Relaxed structures from a DFT study of V on Mg's site in MgO (Fm-3m)

They can include metastable forms, forms that only their symmetry keeps from distorting, and reference structures, such as a clean host or a free molecule. Many lattices were held, and may come from another functional.

A supercell with the defect (31 Mg, 32 O and 1 V atoms, charge +1, net moment 2 μB), relaxed in r2SCAN:
64
Lattice="0 8.3859 0 -8.3859 0 0 0 0 8.3859" pbc="T T T"
O -6.357 0.001 0
Mg -4.193 0.001 0
O -2.03 0.001 0
V 0 0.001 0
Mg -6.28 2.121 0
O -4.193 2.08 0
Mg -2.106 2.121 0
O 0 2.09 0
O -6.293 4.194 0
Mg -4.193 4.194 0
O -2.093 4.194 0
Mg 0 4.194 0
Mg -6.28 6.266 0
O -4.193 6.308 0
Mg -2.106 6.266 0
O 0 6.297 0
O 0 0.001 2.029
Mg -6.267 0.001 2.119
O -4.193 0.001 2.081
Mg -2.119 0.001 2.12
O -6.294 2.088 2.092
Mg -4.193 2.104 2.099
O -2.092 2.088 2.092
Mg 0 2.121 2.106
Mg -6.285 4.194 2.101
O -4.193 4.193 2.093
Mg -2.101 4.194 2.101
O 0 4.194 2.093
O -6.295 6.299 2.092
Mg -4.193 6.284 2.099
O -2.092 6.299 2.092
Mg 0 6.266 2.106
O -6.305 0.001 4.193
Mg -4.193 0 4.193
O -2.081 0.001 4.193
Mg 0 0.001 4.193
Mg -6.287 2.104 4.193
O -4.193 2.089 4.193
Mg -2.099 2.104 4.193
O 0 2.08 4.193
O -6.293 4.193 4.193
Mg -4.193 4.193 4.193
O -2.093 4.193 4.193
Mg 0 4.194 4.193
Mg -6.287 6.284 4.193
O -4.193 6.298 4.193
Mg -2.099 6.283 4.193
O 0 6.308 4.193
Mg -6.267 0.001 6.267
O -4.193 0.001 6.305
Mg -2.119 0 6.266
O -6.294 2.088 6.294
Mg -4.193 2.103 6.287
O -2.092 2.088 6.294
Mg 0 2.121 6.28
Mg -6.285 4.193 6.285
O -4.193 4.193 6.293
Mg -2.101 4.193 6.285
O 0 4.194 6.293
O -6.294 6.299 6.294
Mg -4.193 6.283 6.286
O -2.092 6.299 6.294
Mg 0 6.266 6.28
O 0 0.001 6.357

A supercell with the defect (107 Mg, 108 O and 1 V atoms, charge +1, net moment 2 μB), relaxed in r2SCAN:
216
Lattice="0 12.5789 0 -12.5789 0 0 0 0 12.5789" pbc="T T T"
O -10.552 0 0
Mg -8.362 0 0
O -6.289 0 0
Mg -4.216 0 0
O -2.027 0 0
V 0 0 0
Mg -10.471 2.124 0
O -8.395 2.086 0
Mg -6.289 2.1 0
O -4.184 2.086 0
Mg -2.107 2.124 0
O 0 2.091 0
O -10.486 4.193 0
Mg -8.382 4.198 0
O -6.289 4.189 0
Mg -4.197 4.198 0
O -2.093 4.193 0
Mg 0 4.215 0
Mg -10.478 6.29 0
O -8.386 6.29 0
Mg -6.289 6.29 0
O -4.193 6.29 0
Mg -2.1 6.29 0
O 0 6.29 0
O -10.486 8.386 0
Mg -8.382 8.381 0
O -6.289 8.39 0
Mg -4.197 8.381 0
O -2.093 8.387 0
Mg 0 8.364 0
Mg -10.472 10.455 0
O -8.395 10.493 0
Mg -6.289 10.479 0
O -4.184 10.493 0
Mg -2.107 10.455 0
O 0 10.488 0
O 0 0 2.027
Mg -10.458 0 2.121
O -8.394 0 2.085
Mg -6.289 0 2.099
O -4.185 0 2.086
Mg -2.121 0 2.122
O -10.489 2.088 2.09
Mg -8.383 2.101 2.099
O -6.289 2.093 2.094
Mg -4.196 2.101 2.099
O -2.089 2.088 2.09
Mg 0 2.124 2.108
Mg -10.479 4.2 2.1
O -8.388 4.19 2.095
Mg -6.289 4.195 2.098
O -4.191 4.19 2.095
Mg -2.1 4.2 2.1
O 0 4.193 2.093
O -10.483 6.29 2.096
Mg -8.384 6.29 2.098
O -6.289 6.29 2.096
Mg -4.195 6.29 2.098
O -2.096 6.29 2.096
Mg 0 6.29 2.1
Mg -10.479 8.38 2.1
O -8.388 8.389 2.094
Mg -6.289 8.385 2.098
O -4.191 8.389 2.094
Mg -2.1 8.38 2.1
O 0 8.386 2.093
O -10.49 10.491 2.089
Mg -8.383 10.478 2.099
O -6.289 10.486 2.094
Mg -4.196 10.478 2.099
O -2.089 10.491 2.09
Mg 0 10.455 2.108
O -10.493 0 4.185
Mg -8.382 0 4.197
O -6.29 0 4.189
Mg -4.197 0 4.197
O -2.085 0 4.185
Mg 0 0 4.217
Mg -10.48 2.101 4.196
O -8.389 2.093 4.19
Mg -6.289 2.098 4.194
O -4.19 2.093 4.19
Mg -2.099 2.101 4.196
O 0 2.086 4.184
O -10.484 4.19 4.191
Mg -8.384 4.195 4.194
O -6.29 4.191 4.192
Mg -4.194 4.195 4.194
O -2.095 4.19 4.191
Mg 0 4.198 4.197
Mg -10.481 6.29 4.195
O -8.387 6.29 4.192
Mg -6.289 6.29 4.194
O -4.192 6.29 4.192
Mg -2.098 6.29 4.195
O 0 6.29 4.193
O -10.485 8.389 4.191
Mg -8.385 8.385 4.194
O -6.29 8.388 4.192
Mg -4.194 8.385 4.194
O -2.095 8.389 4.191
Mg 0 8.381 4.197
Mg -10.48 10.478 4.196
O -8.389 10.486 4.19
Mg -6.289 10.481 4.194
O -4.19 10.486 4.19
Mg -2.099 10.478 4.196
O 0 10.493 4.184
Mg -10.48 0 6.289
O -8.39 0 6.289
Mg -6.289 0 6.289
O -4.189 0 6.289
Mg -2.099 0 6.289
O 0 0 6.289
O -10.485 2.093 6.289
Mg -8.385 2.098 6.289
O -6.29 2.094 6.289
Mg -4.194 2.098 6.29
O -2.094 2.093 6.289
Mg 0 2.1 6.29
Mg -10.481 4.195 6.29
O -8.387 4.191 6.289
Mg -6.289 4.194 6.289
O -4.192 4.191 6.289
Mg -2.098 4.195 6.29
O 0 4.189 6.289
O -10.483 6.29 6.289
Mg -8.385 6.29 6.289
O -6.29 6.29 6.289
Mg -4.194 6.29 6.289
O -2.096 6.29 6.289
Mg 0 6.29 6.289
Mg -10.481 8.385 6.289
O -8.387 8.388 6.289
Mg -6.289 8.385 6.289
O -4.192 8.388 6.289
Mg -2.098 8.385 6.289
O 0 8.39 6.289
O -10.485 10.486 6.289
Mg -8.385 10.481 6.289
O -6.29 10.485 6.289
Mg -4.194 10.481 6.289
O -2.094 10.486 6.289
Mg 0 10.479 6.289
O -10.493 0 8.394
Mg -8.381 0 8.381
O -6.289 0 8.39
Mg -4.197 0 8.381
O -2.085 0 8.394
Mg 0 0 8.362
Mg -10.48 2.101 8.383
O -8.389 2.093 8.389
Mg -6.289 2.098 8.385
O -4.19 2.093 8.389
Mg -2.099 2.101 8.383
O 0 2.086 8.395
O -10.484 4.19 8.388
Mg -8.384 4.194 8.384
O -6.29 4.191 8.387
Mg -4.194 4.194 8.384
O -2.095 4.19 8.388
Mg 0 4.198 8.382
Mg -10.481 6.29 8.384
O -8.387 6.29 8.387
Mg -6.289 6.29 8.385
O -4.192 6.29 8.387
Mg -2.098 6.29 8.384
O 0 6.29 8.386
O -10.484 8.389 8.388
Mg -8.384 8.385 8.384
O -6.289 8.388 8.387
Mg -4.194 8.385 8.384
O -2.095 8.389 8.388
Mg 0 8.381 8.382
Mg -10.48 10.478 8.383
O -8.389 10.486 8.389
Mg -6.289 10.481 8.385
O -4.19 10.486 8.389
Mg -2.099 10.478 8.383
O 0 10.493 8.395
Mg -10.458 0 10.458
O -8.394 0 10.493
Mg -6.289 0 10.48
O -4.185 0 10.493
Mg -2.121 0 10.458
O -10.489 2.088 10.489
Mg -8.383 2.101 10.48
O -6.289 2.093 10.485
Mg -4.196 2.101 10.48
O -2.089 2.088 10.489
Mg 0 2.124 10.471
Mg -10.479 4.199 10.479
O -8.388 4.19 10.484
Mg -6.289 4.195 10.481
O -4.191 4.19 10.484
Mg -2.1 4.199 10.479
O 0 4.193 10.486
O -10.483 6.29 10.483
Mg -8.384 6.29 10.481
O -6.289 6.29 10.483
Mg -4.195 6.29 10.481
O -2.096 6.29 10.483
Mg 0 6.289 10.478
Mg -10.479 8.38 10.479
O -8.388 8.389 10.484
Mg -6.289 8.385 10.481
O -4.191 8.389 10.484
Mg -2.1 8.38 10.479
O 0 8.386 10.486
O -10.489 10.491 10.489
Mg -8.383 10.478 10.48
O -6.289 10.486 10.485
Mg -4.196 10.478 10.48
O -2.089 10.491 10.489
Mg 0 10.455 10.471
O 0 0 10.552

A supercell with the defect (31 Mg, 32 O and 1 V atoms, charge +1, net moment 2 μB), relaxed in HSE06 with r2SCAN's correction to the forces for the k-mesh:
64
Lattice="0 8.3936 0 -8.3936 0 0 0 0 8.3936" pbc="T T T"
O -6.37 0.001 0
Mg -4.197 0.001 0
O -2.024 0.001 0
V 0 0.001 0
Mg -6.286 2.123 0
O -4.197 2.081 0
Mg -2.108 2.123 0
O 0 2.084 0
O -6.3 4.197 0
Mg -4.197 4.197 0
O -2.094 4.197 0
Mg 0 4.197 0
Mg -6.286 6.272 0
O -4.197 6.314 0
Mg -2.108 6.272 0
O 0 6.311 0
O 0 0.001 2.024
Mg -6.273 0.001 2.121
O -4.197 0.001 2.082
Mg -2.121 0 2.121
O -6.3 2.09 2.094
Mg -4.197 2.105 2.101
O -2.094 2.09 2.094
Mg 0 2.123 2.108
Mg -6.291 4.197 2.103
O -4.197 4.197 2.095
Mg -2.103 4.197 2.103
O 0 4.197 2.094
O -6.3 6.304 2.094
Mg -4.197 6.289 2.101
O -2.094 6.304 2.094
Mg 0 6.272 2.108
O -6.312 0.001 4.197
Mg -4.197 0 4.197
O -2.082 0.001 4.197
Mg 0 0.001 4.197
Mg -6.292 2.105 4.197
O -4.197 2.091 4.197
Mg -2.101 2.105 4.197
O 0 2.081 4.197
O -6.299 4.197 4.197
Mg -4.197 4.197 4.197
O -2.095 4.197 4.197
Mg 0 4.197 4.197
Mg -6.292 6.289 4.197
O -4.197 6.303 4.197
Mg -2.101 6.289 4.197
O 0 6.314 4.197
Mg -6.273 0.001 6.273
O -4.197 0.001 6.311
Mg -2.121 0.001 6.273
O -6.3 2.09 6.3
Mg -4.197 2.105 6.292
O -2.094 2.09 6.3
Mg 0 2.123 6.286
Mg -6.291 4.197 6.291
O -4.197 4.197 6.299
Mg -2.103 4.197 6.291
O 0 4.197 6.3
O -6.3 6.304 6.3
Mg -4.197 6.289 6.292
O -2.094 6.304 6.3
Mg 0 6.272 6.286
O 0 0.001 6.37

A supercell with the defect (31 Mg, 32 O and 1 V atoms, charge +1, net moment 2 μB), relaxed in PBEsol with r2SCAN's correction to the forces for the k-mesh:
64
Lattice="0 8.4158 0 -8.4158 0 0 0 0 8.4158" pbc="T T T"
O -6.39 0 0
Mg -4.208 0.001 0
O -2.026 0.001 0
V 0 0.001 0
Mg -6.306 2.125 0
O -4.208 2.085 0
Mg -2.11 2.125 0
O -0.001 2.089 0.001
O -6.317 4.208 0
Mg -4.208 4.208 0
O -2.099 4.209 0
Mg 0 4.209 0
Mg -6.306 6.292 0
O -4.208 6.332 0
Mg -2.11 6.292 0
O 0 6.328 0
O 0 0.001 2.025
Mg -6.291 0.001 2.124
O -4.208 0.001 2.086
Mg -2.125 0 2.125
O -6.317 2.095 2.099
Mg -4.208 2.111 2.106
O -2.099 2.095 2.099
Mg 0 2.125 2.11
Mg -6.308 4.208 2.108
O -4.208 4.208 2.1
Mg -2.108 4.208 2.108
O 0 4.209 2.099
O -6.317 6.322 2.099
Mg -4.208 6.306 2.106
O -2.099 6.322 2.099
Mg 0 6.292 2.11
O -6.329 0.001 4.208
Mg -4.208 0 4.208
O -2.086 0.001 4.208
Mg 0 0.001 4.208
Mg -6.31 2.111 4.208
O -4.208 2.096 4.208
Mg -2.106 2.111 4.208
O 0 2.085 4.208
O -6.316 4.208 4.208
Mg -4.208 4.208 4.208
O -2.1 4.208 4.208
Mg 0 4.208 4.208
Mg -6.31 6.306 4.208
O -4.208 6.32 4.208
Mg -2.106 6.306 4.208
O 0 6.332 4.208
Mg -6.291 0.001 6.291
O -4.208 0.001 6.329
Mg -2.124 0.001 6.291
O -6.317 2.095 6.317
Mg -4.208 2.111 6.31
O -2.099 2.095 6.317
Mg 0 2.125 6.306
Mg -6.308 4.208 6.308
O -4.208 4.208 6.316
Mg -2.108 4.208 6.308
O 0 4.208 6.317
O -6.317 6.322 6.317
Mg -4.208 6.306 6.31
O -2.099 6.322 6.317
Mg 0 6.292 6.306
O 0 0 6.39
